DFT results

According to HSE06, the point defect As_Au in tetragonal Nb₃Au₂ (I4/mmm) (sublattice concentration 1/10) has a density of states within about 0.4 eV of the Fermi energy of 0.447 states/eV per atom. According to HSE06, a (10-10) film of Sc2FeCo3 (about 8 Å thick (on the ordered crystal's own axes), with Nb for the outermost Sc) (remark: doubtful) has a work function of 4.16 eV. According to PBEsol, monoclinic KC₂N₂Br (C2/m) has a compression modulus of 10 GPa. At the LDA level, TiNb2Mo (F-43m) shows a density of states within about 0.2 eV of the Fermi energy of 1.523 states/eV per atom and an average Fermi velocity of 4.435 10⁵ m/s. At the PBEsol level, the point defect Agᵢ× in tetragonal ScAg₂GaS₄ (I4̄) (32-atom host supercell) shows a max. displacement of host atoms of 0.811 Å. At the r²SCAN+D3(BJ)-ATM level, the (10-10) surface of Mg3Pt2PdGa3 (P-62m) (6.0 Å film) (remark: doubtful) shows a work function of 3.88 eV. According to r²SCAN, Ta4V4GaGe3 (P2/m) has a mean interatomic distance between gallium and its 6 nearest neighbouring atoms of 2.540 Å and a mean interatomic distance between germanium and its 6 nearest neighbouring atoms of 2.525 Å. At the r²SCAN+SOC level, the point defect V_Ag× in tetragonal Rh₂AgGa₂ (P4/mbm) (30-atom supercell, elemental reference states) (remark: doubtful: it includes the strain energy of another functional's geometry) shows an energy of formation of 0.33 eV. At the HSE06 level, orthorhombic ordered Pt₂Al₀.₅Ga₀.₅ (Pmc2₁) shows a density of states within about 0.4 eV of the Fermi energy of 0.305 states/eV per atom. At the r²SCAN level, the point defect V_Fe× (next to 3 Fe and 7 Ga) in monoclinic ZrFe₅Ga₇ (Cm) (26-atom host supercell) shows a density of states within about 0.4 eV of the Fermi energy of 0.455 states/eV per atom, a degree of spin polarisation around EF of -26.12 %, a total spin magnetic moment of the cell of 20.51 Bohr magnetons and a maximum local spin moment of 2.731 Bohr magnetons. At the r²SCAN+rVV10 level, IrNiCu5 (Cm) (remark: doubtful: it includes the strain energy of another functional's geometry) shows a ΔEf of 0.08 eV atom⁻¹. According to r²SCAN, tetragonal ordered Ge₀.₅Sn₀.₅Se₀.₂₅Te₀.₇₅ (P4mm) has a V/N of 28.8 Å3/atom. According to rVV10, a 2D slab of monoclinic BiSb₃Se₄Te₂ (Cm) (thickness 1 layer) has an electron affinity (EA) of 4.97 eV. As measured, Rb2AgTaS4 (Fddd) has a volume of 29.64 Å³/atom (diffraction). At the r²SCAN level, orthorhombic Rb₂AgTaS₄ (Fddd) shows a V/N of 30.3 Å3/atom. According to HSE06, monoclinic ordered Cu₂CdSiTe₁.₅Se₂.₅ (Cm) has a theoretical E_gap of 0.00 eV. According to PET-OMat-S (machine-learned potential), a (112̄0)-oriented rhombohedral FeCo₃Ni₄ surface (R3m) (t_film = 3.7 Å) has a specific surface energy of 2.41 J/m². According to PET-MAD-S 1.6 (machine-learned potential), a neutral Sr interstitial in SrZr2Pt2 (I4/mmm) (25-atom cell, from the pure elements) has an energy of formation of 3.17 eV. At the BLYP level, the point defect Ta_Y in tetragonal Y₂RuAgC (P4/mmm) (sublattice concentration 1/12) shows a density of states within about 0.4 eV of the Fermi energy of 0.461 states/eV per atom. At the r²SCAN level, the point defect Sb_As× in tetragonal ordered InP₀.₂₅As₀.₅Sb₀.₂₅ (P4̄2m) (32-atom host supercell) shows a mean outward displacement of first-shell atoms from the defect site of 0.135 Å and a max. displacement of host atoms of 0.135 Å. According to PBEsol, a (001)-oriented orthorhombic Pd₂In surface (Pnma) (t_film = 12.4 Å) has a work function of 4.41 eV. According to PBEsol+SOC, a (111)-oriented cubic HoIn₃ surface (Pm3̄m) (t_film = 5.3 Å) has a work function of 3.59 eV. According to r²SCAN, a neutral P vacancy (site 2 of 3) in Ga2Al2NP3 (P1) (32-atom cell) has a mean outward displacement of first-shell atoms from the defect site of -0.153 Å and a max. displacement of host atoms of 0.424 Å. According to LDA, the point defect Pd_Ti in titanium mononitride (12.5% Pd-doped) has a density of states within about 0.4 eV of the Fermi energy of 0.576 states/eV per atom. At the HSE06 level, orthorhombic Y₂Sc₄InN₇ (Imm2) shows a theoretical widest band gap in the vicinity of the Fermi level of 1.413 eV and a theoretical electronic gap between occupied and empty levels of 1.413 eV.